First-principles data

Crystal, Symmetry, Case, Method, Remark, Result, expt.
Li4NCl, R-3m, -, GGA-PBEsol, doubtful, harmonic mean of the directional hole effective masses 0.967 m_e, -
NiCoTiSi6, P3m1, P = 2.5 GPa, GGA-PBE, -, a-axis length 3.670 Å; c-axis length 10.80 Å; ρ_calc 4.403 g/cm3; average nearest-neighbor distance ⟨dNN⟩ 2.325 Å, -
γ-germanium nitride, -, -, r²SCAN, -, GH 181.9 GPa; Young's modulus E in the Hill approximation 438.3 GPa; single-crystal elastic constant C11 404.2 GPa; single-crystal elastic constant C12 168.7 GPa; single-crystal elastic constant C44 243.5 GPa, shear modulus = 188 GPa (laser ultrasonics)
Ga2W3Hf3, R32, "(0001) biaxial strain, ε = +0.5%", GGA-PBE, -, perpendicular strain ε⊥ along the (0001) normal -0.551 %, -
Hg3CdMg2O6, R3, "(0001) biaxial strain, ε = +1%", CHGNet 0.3.0 (machine-learned potential), -, E_strain 1.062 meV/atom; average in-plane stress (σxx + σyy)/2 (tensile > 0) 1.055 GPa, -
Al2NiCo, Fm-3m, -, r²SCAN, -, net magnetization 0.30 μB/atom, -
VSeTe, P3m1, with the lattice vectors of MoSeTe, SCAN, -, electronic density of states near the Fermi level (within about 0.4 eV) 0.341 states/eV per atom; DOS spin polarization near EF -11.45 %; maximum site-projected spin moment 1.236 μB, -
PtHgO2, P21/c, "+2% uniaxial strain along [010], other dimensions held", GGA-PBEsol, -, average nearest-neighbor distance ⟨dNN⟩ 2.038 Å; shortest bond length from O to its first coordination sphere 2.001 Å; longest O bond length in the first coordination shell 2.150 Å, -